{"formula": "Na3AsS3", "sg": "R3c", "xc": "vdW-DF-cx", "volume per atom [Å³ per atom]": 22.2, "observed": "Na3AsS3 (P213): volume 22.45 Å³/atom (diffraction)"}
{"formula": "LiGa2", "sg": "Fm-3m, cubic", "xc": "r²SCAN+D3(BJ)", "volume per atom [Å³ per atom]": 16.7}